First-principles data

r2SCAN+rVV10 predicts that PbCuAsS3 (Pmn21) has a volume of 22 Å³ per atom. As measured, PbCuAsS3 (Pmn21) has a volume of 22.49 Å³/atom (diffraction).